Calculated properties

[r2SCAN meta-GGA] ZrCu₂Si₂ [Cmcm]: average volume per atom = 14.7 Å3/atom
[r2SCAN meta-GGA] Nb₆C₃N₂ [C2/m]: average volume per atom = 12.0 Å3/atom
[r²SCAN+rVV10] YAl3Te6 [P-31c]: average volume per atom = 41.5 Å3/atom
[r2SCAN meta-GGA] BiO₂ [P2₁]: average volume per atom = 14.8 Å3/atom [experimental value: BiO2 (P21/m): volume 23.80 Å³/atom (298 K, diffraction)]
[r2SCAN meta-GGA] Sc₄NiPd₃ [Im3̄m]: average volume per atom = 17.4 Å3/atom
[r2SCAN meta-GGA] LiAlSnSiN₄ [I4̄]: average volume per atom = 11.1 Å3/atom
[r2SCAN meta-GGA] CoSnGe [F4̄3m]: average volume per atom = 17.0 Å3/atom
[r2SCAN meta-GGA] Bi₂O₃ [Cmcm], no spin: average volume per atom = 17.9 Å3/atom [experimental value: Bi2O3 (P-421c): volume 16.91 Å³/atom (diffraction)]
[r2SCAN meta-GGA] NaMnAs [P4/nmm]: average volume per atom = 20.5 Å3/atom [experimental value: volume 20.87 Å³/atom (diffraction)]
[r2SCAN meta-GGA] Rb₄Nb₉O₁₆ [Fmm2]: average volume per atom = 14.2 Å3/atom
[r2SCAN meta-GGA] TiRu₄Al₅ [Cmmm]: average volume per atom = 13.8 Å3/atom
[r²SCAN+rVV10] KIr₂Sb₂ [P4/nmm]: average volume per atom = 21.9 Å3/atom